We ran PET-MAD-S 1.6 (machine-learned potential) on orthorhombic Ga$_4$Ag$_3$ [Amm2] (remark: without LO-TO splitting) and found that its ω$_{max}$(Γ) is 196 cm^-1.
When trigonal ordered Sc$_{0.5}$Ga$_{0.5}$N [P3m1] (in the unit cell of ScInN$_2$) is calculated with hybrid DFT (HSE06), the theoretical bandgap is 2.5 eV.
When rhombohedral AlGa$_2$In$_2$P$_5$ [R3m] is calculated with GFN1-xTB (tight binding), the compression modulus is 70 GPa.
We ran DFT (PBEsol) on hexagonal YSi$_2$ (under biaxial strain of +3% in the (0001) plane, other dimensions fixed) and found that its minimum optical phonon frequency ω$_{min}$ at the Γ point (imaginary modes negative) is 145.5 cm^-1.
When trigonal Ga$_3$In$_3$N$_4$As$_2$ [P3m1] ((10$\bar{1}$0)-plane biaxial strain: +1%) is calculated with WC, the density of electronic states g(E) within roughly 0.4 eV on either side of the Fermi level is 0.084 states/eV per atom.
When trigonal GaScAu$_2$S$_4$ [P$\bar{3}$m1] is calculated with SevenNet-0 (machine-learned potential), the enthalpy of formation is -0.8 eV atom⁻¹.
We ran PET-MAD-S 1.6 (machine-learned potential) on Si5GeN8 [Cc] (-2.4% uniaxial strain along [100]) and found that its energy difference ΔE with respect to the unstrained lattice is 6.284 meV atom⁻¹ and its longitudinal stress in uniaxial tension (+) or compression (−) is -7.778 GPa.
We ran SevenNet-0 (machine-learned potential) on Pb2TeS [Imma] and found that its cell volume per atom is 32 Å^3/atom.
When Pb2NiSe2Te [P3m1] is calculated with MACE-MPA-0 (machine-learned potential) (remark: doubtful: it relaxed to a cell whose proportions differ from the given one's by over 8%), the minimum optical phonon frequency ω$_{min}$ at the Γ point (imaginary modes negative) is 41.96 cm^-1.
When orthorhombic ordered Zr$_{0.5}$Ti$_{0.5}$Si [Pmn2$_1$] (ε_[100] = -3%, uniaxial) is calculated with DFT (PBE), the cell volume per atom is 16 Å^3/atom.
We ran PET-OMat-S (machine-learned potential) on wurtzite InSb (uniaxial ε_[11$\bar{2}$0] = +3.6%, ε$_⊥$ = 0) and found that its minimum optical phonon frequency ω$_{min}$ at the Γ point (imaginary modes negative) is 31.88 cm^-1.
We ran DFT (PBEsol) on tetragonal NbRu$_2$PbO$_6$ [P4/mmm] and found that its enthalpy of formation is -0.9 eV atom⁻¹.
We ran DFT (PBE) on orthorhombic Pb$_4$Cr$_6$Sm [Amm2] and found that its enthalpy of formation is 0.5 eV atom⁻¹.
We ran DFT (r2SCAN) on monoclinic InSbSe$_3$ [C2/m] and found that its theoretical bandgap is 0.0 eV. When InSbSe3 (Pnma) is measured, the band gap is 0.92 eV (optical measurement).
We ran GFN1-xTB (tight binding) on B4P2AsSb [Pmm2] (remark: without LO-TO splitting) and found that its ω$_{max}$(Γ) is 743 cm^-1.
We ran DFT (PBE) on hexagonal MnB$_2$ [P6/mmm] (under biaxial strain of +1.6% in the (0001) plane, other dimensions fixed) and found that its magnetic moment per atom is 0.0 μB per atom. Measurements on unstrained MnB2 (AlB2 type, P6/mmm) find a saturation moment per atom of 0.0833 μB (bulk magnetic measurements).
We ran DFT (PBEsol) on tetragonal HfSrSb$_2$Te$_2$ [P4mm] ((100)-plane biaxial strain: -1.5%) and found that its cell parameter along the c axis is 9.139 Å, its theoretical density is 7.776 g/cm3, its nearest-neighbor distance averaged over all atoms is 3.034 Å, its d$_{min}$(Sr–first shell) is 3.237 Å, its longest Sr–neighbour distance in the first coordination sphere is 3.473 Å and its out-of-plane strain normal to (100) is 1.655 %.
We ran DFT (r2SCAN) on a free-standing 2D crystal of VS$_2$ (-1.2% in-plane biaxial strain) (remark: doubtful) and found that its magnetic moment per atom is 0.2 μB per atom.
When InAl2P2Sb [P3m1] is calculated with DFT (PBEsol), the theoretical density is 3.933 g/cm3, the nearest-neighbor distance averaged over all atoms is 2.431 Å, the cell length a is 4.127 Å, the cell parameter along the c axis is 10.09 Å and the average Sb-site bond length (4 nearest neighbors) is 2.645 Å.
When HfTaAlC [P-3m1] (+2.4% uniaxial strain along [0001]) is calculated with DFT (PBE), the cell length a is 3.168 Å, the cell parameter along the c axis is 14.48 Å, the theoretical density is 10.51 g/cm3, the nearest-neighbor distance averaged over all atoms is 2.398 Å, the d$_{min}$(Al–first shell) is 2.922 Å and the longest Al–neighbour distance in the first coordination sphere is 3.168 Å.
When AlPb2NbO6 [I4mm] (Amm2 order with 100% unlike pairs) is calculated with DFT (PBE), the theoretical density is 8.440 g/cm3, the cell length a is 5.596 Å and the cell parameter along the c axis is 7.919 Å.
When MgHgS2 [R3m] (+1.5% biaxial strain in the (0001) plane) is calculated with HSE06@PBE, the theoretical E$_g$^dir is 1.622 eV.
We ran DFT (PBE) on hexagonal Ir$_4$SiPd [P$\bar{6}$m2] and found that its theoretical density is 17.29 g/cm3, its nearest-neighbor distance averaged over all atoms is 2.551 Å, its cell length a is 4.321 Å, its cell parameter along the c axis is 5.364 Å and its mean first-shell distance at the Ir site is 2.768 Å.
When orthorhombic CoCrBr$_4$ [Cmmm] (at p = 4 GPa) is calculated with DFT (PBEsol) (remark: doubtful), the density of electronic states g(E) within roughly 0.2 eV on either side of the Fermi level is 0.699 states/eV per atom.
We ran DFT (PBE) on orthorhombic ordered W$_{0.5}$Mo$_{0.5}$ [Cmmm] ((001)-plane biaxial strain: +1%) and found that its energy difference ΔE with respect to the unstrained lattice is 4.402 meV atom⁻¹ and its direction-averaged in-plane stress σ$_{ip}$ (positive for tension) is 4.371 GPa.
We ran HSE06@PBE on trigonal PtSnS$_2$Se$_2$ [P3m1] (uniaxial ε_[1$\bar{1}$00] = +2.4%, ε$_⊥$ = 0) and found that its theoretical bandgap is 0.9 eV.
We ran DFT (PBEsol) on trigonal ordered Ga$_{0.5}$Al$_{0.5}$As [P3m1] ((0001)-plane biaxial strain: -1.6%) and found that its cell volume per atom is 22 Å^3/atom.
We ran PBE+D3(BJ) on orthorhombic ordered W$_{0.25}$Mo$_{0.75}$S$_2$ [Imm2] (ε_[100] = -0.75%, uniaxial) and found that its cell volume per atom is 17 Å^3/atom.
When WMoO6 [P4/n] (+1% uniaxial strain along [100]) is calculated with PET-OMat-S (machine-learned potential), the cell volume per atom is 14 Å^3/atom.
We ran revPBE on CaSiO3 [Pm-3m] (on the lattice of PbSiO3) and found that its arithmetic mean of the Voigt and Reuss shear moduli is 101.6 GPa, its VRH Young's modulus is 236.3 GPa, its stiffness matrix element C11 is 183.2 GPa, its stiffness matrix element C12 is 83.39 GPa and its stiffness matrix element C44 is 163.1 GPa.
When wurtzite InAs [P63mc] (on the lattice of InP) is calculated with DFT (PBE), the nearest-neighbor distance averaged over all atoms is 2.578 Å and the average As-site bond length (4 nearest neighbors) is 2.580 Å.
We ran DFT (PBEsol) on orthorhombic Sn$_2$NiCu$_5$ [Amm2] ((010)-plane biaxial strain: -1%) and found that its cell volume per atom is 14 Å^3/atom.